TiWGe₂Si₂ (C2) / MACE-MPA-0 (machine-learned potential) / compression modulus: 175 GPa
Au-Ga-Al compound AuGaAl (F-43m), using the CuGaAl cell parameters / SevenNet-l3i5 (machine-learned potential) / compression modulus: 184 GPa
LaScSb2O6 (R3m) / DFT (PBE) / compression modulus: 64 GPa
Ga₂AlSbAs₂ (Imm2) / MACE-MPA-0 (machine-learned potential) / compression modulus: 57 GPa
Mg3ZnF8 (Imm2) / SevenNet-l3i5 (machine-learned potential) / compression modulus: 90 GPa
ScSbSe₂Te (R3m) / optB88-vdW / compression modulus: 36 GPa
ordered MgZr₀.₅Hf₀.₅O₃ (P4/mmm) / SevenNet-l3i5 (machine-learned potential) / compression modulus: 161 GPa
TaHf2VC2 (Cm) / PET-OMAD-S (machine-learned potential) / compression modulus: 171 GPa
Ti2AgCu (P4mm) / DFT (PBE) / compression modulus: 123 GPa
NiCu2Al3 (P-3m1) / MACE-MPA-0 (machine-learned potential) / compression modulus: 142 GPa
B₃NP₂ (P3m1) / PET-MAD-S 1.6 (machine-learned potential) / compression modulus: 203 GPa
YScPt2Ga10 (Pmmm) / PET-OMat-S (machine-learned potential) / compression modulus: 82 GPa
RhCd2 (P4/mmm) / DFT (PBEsol) / compression modulus: 104 GPa
nickel cadmium zinc selenide NiCd₂ZnSe₄ (Pm) / MACE-MPA-0 (machine-learned potential) / compression modulus: 47 GPa
B20 CoSi (P213) / DFT (PBEsol) / compression modulus: 242 GPa; vs experiment: bulk modulus = 207 GPa
WSO₆ (P4/mmm) / DFT (PBE) / compression modulus: 160 GPa
face-centered cubic Ru / DFT (r2SCAN) / compression modulus: 332 GPa; vs experiment: Ru (P63/mmc): bulk modulus = 321 GPa
ordered InP₀.₅Sb₀.₅ (R3m) / DFT (PBEsol) / compression modulus: 51 GPa
ordered Na₀.₅Li₀.₅Cl (P4/mmm) / DFT-LDA / compression modulus: 35 GPa
Fe-Ni compound Fe₇Ni (C2/m) / EAM (force field) / compression modulus: 186 GPa
SnSi5C3Ge3 (P3m1) / GFN1-xTB (tight binding) / compression modulus: 102 GPa
HfTiNbN3 (P3m1) / PET-MAD-S 1.6 (machine-learned potential) / compression modulus: 229 GPa
Fe3Co5 (Pmm2) / EAM (force field) / compression modulus: 155 GPa
lead tin oxide PbSnO₃ (Pm-3m), using the BaSnO₃ cell parameters / LAK / compression modulus: 133 GPa